First-principles data

r2SCAN+rVV10 predicts that a fcc Ag(100)/PbFCl-type BaHBr(001) stack has a shortest interatomic distance across the interface of 3.08 Å and an interface dipole (ID) of 0.374 eV.
r2SCAN+rVV10 with HSE06 band edges predicts that I4/mmm Ca4P2O(001) on Fm-3m CaO(100) has a barrier height for holes going from Ca<sub>4</sub>P<sub>2</sub>O to CaO of 2.59 eV and a barrier height for electrons going from CaO to Ca<sub>4</sub>P<sub>2</sub>O of -0.685 eV.
r²SCAN predicts that Zn(C<sub>3</sub>H<sub>2</sub>O<sub>2</sub>N<sub>3</sub>)(HCO<sub>2</sub>) [Pca2<sub>1</sub>] has a volume per atom of 11.9 Å³/atom. In the lab, it shows a volume of 11.68 Å³/atom (123 K, diffraction).
r2SCAN+rVV10 with HSE06 band edges predicts that Fm-3m Pd(110) on Cmce LaOS(110) (remark: this method failed a lab check: a barrier's change between two metals on one substrate) has a Φ<sub>Bn</sub> of 2.12 eV and a Φ<sub>Bp</sub> of 0.390 eV.
r2SCAN+DMFT at 600 K with a fixed double counting, paramagnetic gives Heusler Co2FeGe [Fm-3m] (double counting: fixed, kelvin: 600) a DMFT bandgap E<sub>g</sub> in the PM phase of 0.0 eV, a largest screened local moment along one axis from paramagnetic DMFT of 2.55 μB and a maximum instantaneous local moment along a single axis (DMFT) of 2.76 μB.
r²SCAN predicts that Ba<sub>2</sub>Bi<sub>2</sub>O<sub>5</sub> [P2<sub>1</sub>/c] has a calculated band gap of 2.33 eV.
r2SCAN+rVV10 with HSE06 band edges predicts that a cubic InAs(110)/TiO<sub>2</sub>(110) [P4<sub>2</sub>/mnm] stack has a barrier height for holes going from InAs to TiO<sub>2</sub> of 1.92 eV and a barrier height for electrons going from TiO<sub>2</sub> to InAs of -1.16 eV.
r2SCAN+rVV10 gives a cubic ScPt<sub>3</sub>(110)/orthorhombic Bi<sub>2</sub>GeO<sub>5</sub>(110) stack a shortest interatomic distance across the interface of 2.06 Å and an interface dipole (ID) of 0.375 eV.
a dielectric-dependent hybrid + SOC predicts that the β-Ga<sub>1.75</sub>In<sub>0.25</sub>O<sub>3</sub>–β-Ga<sub>2</sub>O<sub>3</sub> heterointerface, strained to β-Al<sub>0.5</sub>In<sub>0.5</sub>GaO<sub>3</sub> (001) has a barrier height for electrons going from β-Ga1.75In0.25O3 to β-Ga2O3 of 0.0896 eV, a calculated band gap E<sub>g</sub> of β-Ga1.75In0.25O3 of 4.66 eV and a calculated band gap E<sub>g</sub> of β-Ga<sub>2</sub>O<sub>3</sub> of 4.70 eV.
r2SCAN+rVV10 with HSE06 band edges predicts that a monoclinic ZrS<sub>3</sub>(001)/monoclinic HfS<sub>3</sub>(001) stack has a barrier height for holes going from ZrS<sub>3</sub> to HfS<sub>3</sub> of -0.0159 eV and a barrier height for electrons going from HfS<sub>3</sub> to ZrS<sub>3</sub> of 0.0124 eV.
r²SCAN predicts that Au on AlGaSb2(001) has an interfacial energy γ of -0.133 J m⁻².
r2SCAN+rVV10 predicts that I4/mmm MoSi2(001) on I-4 ZnGa2Se4(001) has a shortest interatomic distance across the interface of 2.36 Å and an interface dipole (ID) of 0.0363 eV.